Simulation summary

When unstrained C4H12Br6O4Ta2 (P-1) is measured, the volume is 14.38 Å³/atom (100 K, diffraction).
Q: What does SevenNet-l3i5+D3(BJ) (machine-learned potential) give for C4H12Br6O4Ta2 in P-1 (-3% biaxial strain in the (001) plane) (remark: doubtful: it relaxed to a cell whose proportions differ from the given one's by over 8%)?
A: The cell volume per atom is 13.9 A^3/atom.

Q: What does DFT (PBEsol) give for Ag1 F2 Na1 in Pmma?
A: The formation energy per atom is -1.75 eV atom⁻¹.

In the lab, Mn3Ge (D0_22, I4/mmm) shows a saturation moment per atom of 0.23 μB (298 K, composition Mn3.4Ge).
Q: What does LAK give for L12 Mn3Ge in Pm-3m?
A: The net spin moment is 2.42 μ_B/atom.

Task: estimate the DFT (PBEsol) result for Fe4 Ir1 Ti1 in F-43m (moments aligned in the same direction).
Answer: cell volume per atom 11.9 A^3/atom